Compound & Symmetry & Case & measured & Method & Remark & Result \\
\hline
cubic Ag1 Au1 Mg2 & Fm$\bar{3}$m, cubic & - & - & EAM (force field) & - & volume 19 Å³/atom \\
trigonal ordered Sn$_{0.125}$Ge$_{0.625}$Si$_{0.25}$ & P3m1, trigonal & - & - & GGA-PBE & - & density of states within about 0.4 eV of the Fermi level 0.083 states/eV per atom \\
tetragonal Co3 Ru2 Si5 (110) surface & P4/mmm, tetragonal & slab thickness = 4.1 Å & - & r²SCAN & doubtful: it includes the strain energy of another functional's geometry & surface energy 1.4 J/m2 \\
W3MoS2Se6 & Pm & As substituting for Se (site 5 of 6), 1 in 12 & - & PBE+D3(BJ) & - & lattice constant a 5.628 Å; lattice constant b 3.253 Å; lattice constant c 12.54 Å; mean distance from the doped site to its 3 nearest neighbours 2.542 Å; change in volume per atom -0.590 % \\
β-Si3N4 & P63/m & neutral Si interstitial, 28-atom cell, Si-rich & - & GGA-PBEsol & - & defect formation energy 6.1 eV \\
B1 lanthanum antimonide & - & neutral interstitial H, 32-atom supercell, Sb-rich conditions & - & LDA & doubtful: it includes the strain energy of another functional's geometry & defect formation energy 0.4 eV \\
Mo1 Ta1 W1 & - & (100)-oriented slab, ~8 Å thick, indexed on the ordered crystal's axes, outermost Mo replaced by Nb & - & r²SCAN & - & work function 4.0 eV \\
ZrSiO4 & Cmmm & - & ZrSiO4 (I41/amd): band gap = 7.1 eV (estimate from synchrotron-excited luminescence spectra) & HSE06@PBE & - & computed band gap 3.3 eV \\
monoclinic S1 Se1 Sn1 & C2/m, monoclinic & nanosheet, 1L & - & HSE & - & computed smallest direct gap 1.823 eV \\
HfSn3Se8 & P2/m & sheet, 2 layers & - & PBE+D3(BJ) & doubtful: the gap is so narrow that the bands may be crossed or inverted & computed band gap 0.1 eV \\
L12 Ni$_{3}$Pd & - & neutral interstitial O, 32 atoms per supercell & - & GGA-PBE & - & largest shift of a host atom 0.160 Å \\
monoclinic ordered Ge$_{0.8}$Si$_{0.2}$ (100) surface & C2/m, monoclinic & H-passivated thin film, t = 11.4 Å & - & LDA & doubtful: the cell's symmetry or starting geometry may have kept it from a lower structure & surface energy relative to the bulk and H2 molecules 0.335 J/m² \\
ScSbSe2Te & R3m & sheet, 3 layers & - & MACE-MPA-0+D3(BJ) (machine-learned potential) & - & cleavage energy 0.5 J/m2 \\
cubic ordered HgTe$_{0.75}$Se$_{0.25}$ & P$\bar{4}$3m, cubic & Zn-for-Hg substitution, substitution level 1/16 & - & GGA-PBE & - & lattice constant a 6.530 Å; mean distance from the doped site to its 4 nearest neighbours 2.663 Å; change in volume per atom -1.484 % \\
tetragonal Co1 Ni1 Pd1 Pt1 (110) surface & P4mm, tetragonal & slab thickness = 7.5 Å & - & GGA-PBEsol & - & mean distance to the nearest neighbour 2.520 Å; distance between the film's outermost nuclei 5.713 Å; shortest distance between two atoms 2.485 Å \\
HfTiN2 & P4/nmm & - & - & PET-OMAD-S (machine-learned potential) & - & shear modulus (Hill average) 148.9 GPa; Young's modulus (Hill average) 372.0 GPa; elastic constant C11 468.0 GPa; elastic constant C12 213.9 GPa; elastic constant C13 92.20 GPa; elastic constant C33 500.7 GPa \\
rhombohedral C1 Hf2 N4 Ti3 & R$\bar{3}$m, rhombohedral & neutral vacant Ti site (site 2 of 2), 40-atom supercell, referenced to the pure elements & - & r2SCAN+SOC & doubtful: it includes the strain energy of another functional's geometry & defect formation energy 3.5 eV \\
antifluorite diberyllium boride (111) surface & - & slab thickness = 15.8 Å & - & RPBE & doubtful: it includes the strain energy of another functional's geometry & surface energy 2.2 J/m2 \\
trigonal Al2 Ga3 In1 N3 P3 & P31m, trigonal & neutral vacant P site (next to 1 Al and 3 Ga), 36-atom supercell, referenced to the pure elements & - & SCAN & doubtful: it includes the strain energy of another functional's geometry & defect formation energy 1.7 eV \\
orthorhombic Pd3 Rb2 Se4 (010) surface & Fddd, orthorhombic & slab thickness = 5.5 Å & - & GGA-PBE & doubtful: it includes the strain energy of another functional's geometry & surface energy 0.6 J/m2 \\
orthorhombic As1 Ga2 In2 P3 & Pmm2, orthorhombic & neutral vacant In site (next to 2 As and 2 P), 32 atoms per supercell & - & GGA-PBEsol & - & mean outward shift of the defect site's first shell of neighbours -0.370 Å; largest shift of a host atom 0.575 Å \\
orthorhombic barium hydride (100) surface & Pnma, orthorhombic & slab thickness = 9.9 Å & - & SCAN & - & ionization energy 5.0 eV \\
monoclinic Ge4 S1 Se2 Te1 & Pm, monoclinic & - & - & rVV10 & - & computed widest gap near the Fermi level 0.779 eV; computed gap between filled and empty levels 0.779 eV \\
orthorhombic Co1 Fe3 (010) surface & Cmmm, orthorhombic & slab thickness = 4.0 Å & - & GGA-PBEsol & - & mean distance to the nearest neighbour 2.359 Å; distance between the film's outermost nuclei 1.947 Å; shortest distance between two atoms 2.294 Å \\
BiSbSe2 & P3m1 & neutral Se-on-Bi antisite (site 2 of 3), 36-atom cell, from the pure elements & - & MACE-MPA-0 (machine-learned potential) & doubtful: it includes the strain energy of another functional's geometry & defect formation energy 1.5 eV \\
trigonal magnesium germanium nitride (11$\bar{2}$0) surface & P3m1, trigonal & slab thickness = 6.4 Å & - & PET-OMat-S (machine-learned potential) & - & surface energy 1.1 J/m2 \\
monoclinic As1 I1 W1 & Pm, monoclinic & - & - & LDA & doubtful: it includes the strain energy of another functional's geometry & energy of formation 0.1 eV/atom \\
rhombohedral Cd1 Li4 P2 (11$\bar{2}$0) surface & R$\bar{3}$m, rhombohedral & slab thickness = 6.6 Å & - & r²SCAN & - & electron affinity 3.2 eV \\
Bi1 Sb1 Se1 Te2 & - & neutral antisite Te on the Se sublattice in a sheet, 35-atom supercell, referenced to the pure elements & - & SCAN & doubtful: it includes the strain energy of another functional's geometry & defect formation energy 0.4 eV \\
orthorhombic Li2 Nb1 O6 Sb1 (010) surface & Amm2, orthorhombic & slab thickness = 6.6 Å & - & GGA-PBEsol & - & mean distance to the nearest neighbour 1.876 Å; distance between the film's outermost nuclei 6.113 Å; shortest distance between two atoms 1.811 Å \\
orthorhombic Cu2 Sb2 Sr1 & Cmme, orthorhombic & Ag-for-Cu substitution (5-fold site), substitution level 1/12 & - & GGA-PBE & - & substitution energy 0.1 eV \\
hexagonal Mo1 S4 Ti1 & P$\bar{6}$m2, hexagonal & Sb-for-Ti substitution, substitution level 1/4 & - & GFN1-xTB (tight binding) & doubtful: it relaxed to a cell whose proportions differ from the given one's by over 8% & density of states within about 0.4 eV of the Fermi level 0.313 states/eV per atom \\